Calculated properties

[Tersoff (force field)] 2H-carborundum, [11-20], [1-100] shear strain component = +2.4% (remark: without LO-TO splitting): highest Γ-point phonon frequency = 1009 cm-1; vs experiment: unstrained SiC (3-layer polytype, F-43m): highest zone-centre phonon 795 cm⁻¹ (Raman)
[MS0] Rb₂LiOCl in P4/mmm: formation enthalpy = -1.67 eV/atom
[optB88-vdW] Y₂AuPd in Fm-3m, using the Y₂RhPd cell parameters: DOS within ~0.2 eV of E_F = 0.705 states/eV per atom, ⟨v_F⟩ = 5.207 10⁵ m/s
[HSE06] IrRuGe in P-62m: DOS within ~0.2 eV of E_F = 0.457 states/eV per atom
[PBEsol] Rb₂KAu₃Bi₂ in R-3m, at 3 GPa: lowest ω_opt(Γ) (< 0 if imaginary) = 34.02 cm-1
[MACE-MPA-0 (machine-learned potential)] Ba₄SrAu₂S₈ in I4/mmm: single-crystal elastic constant C44 = 15.63 GPa, highest zone-center phonon frequency of the computed cell = 294.6 cm-1, Poisson's ratio (Voigt–Reuss–Hill average) = 0.321, longitudinal wave velocity of the polycrystalline aggregate = 3.465 km s⁻¹, polycrystalline transverse sound velocity = 1.778 km s⁻¹, θ_D^el = 195.9 K
[PBEsol+SOC] Sc2NbVSi2 in P-4m2 (remark: doubtful): largest single-site spin moment (m_max) = 0.129 Bohr magnetons
[r2SCAN] InAlS₂ in P-1: formation enthalpy = -0.98 eV/atom